Simulation summary

* magnesium cadmium zinc oxide MgCdZnO3 (space group P3m1, No. 156), point defect N_O (site 5 of 6), 1-in-18 replacement: DFT (PBE) total spin magnetic moment of the cell 0.958 μ_B, highest spin moment of any atom 0.599 μ_B
* niobium arsenide (space group I41md, No. 109), (1 0 0)-oriented surface, film thickness 3.5 Å: DFT (PBE) work function Φ 4.83 eV
* zinc gallium aluminum oxide ZnGaAlO4 (space group Imma, No. 74): DFT (PBEsol) theoretical E_gap 3.14 eV
* ruthenium nickel germanide RuNiGe2 (space group Pmn21, No. 31): DFT (PBEsol) lowest ω_opt(Γ) (< 0 if imaginary) 96.04 cm⁻¹
* vanadium tantalum selenide VTaSe4 (space group Cmmm, No. 65): DFT (PBE) DOS within ~0.2 eV of E_F 0.692 states/eV per atom, near-E_F spin polarization 74.02 %, highest spin moment of any atom 1.593 μ_B
* CsO3Cl (space group Pmn21, No. 31): HSE06@PBE theoretical smallest direct gap 6.971 eV
* palladium indium antimonide Pd2InSb (space group P4/mmm, No. 123), point defect Al_Sb, 25% Al substitution: rSCAN DOS within ~0.4 eV of E_F 0.317 states/eV per atom
* lautite (CuAsS), point defect Ni_Cu, 1-in-8 replacement: DFT (PBE) lattice constant a 11.39 Å, unit-cell parameter b 3.808 Å, c 5.444 Å, average bond length at the dopant site (4 nearest neighbors) 2.231 Å, relative change in mean atomic volume -1.112 %
* ZrHfGe2O8 (space group I-4, No. 82): DFT (PBE) ρ 7.054 g cm⁻³, average nearest-neighbor distance 1.853 Å, lattice constant a 4.900 Å, c 10.64 Å, average distance from Hf to its 8 nearest neighbors 2.205 Å, average distance from Zr to its 8 nearest neighbors 2.222 Å
* Pd6Si2Ge (space group P-6, No. 174): DFT (PBE) (remark: doubtful: it includes the strain energy of another functional's geometry) formation energy per atom -0.64 eV/atom
* B1 indium nitride: SevenNet-0 (machine-learned potential) V/N 13.1 Å^3/atom; vs experiment: InN (P63mc): volume = 15.39 Å³/atom (diffraction)
* La-Bi compound LaBi2 (space group Cmce, No. 64), (1 1 0)-oriented surface, film thickness 4.6 Å: vdW-DF-cx (remark: doubtful) DOS within ~0.2 eV of E_F 0.284 states/eV per atom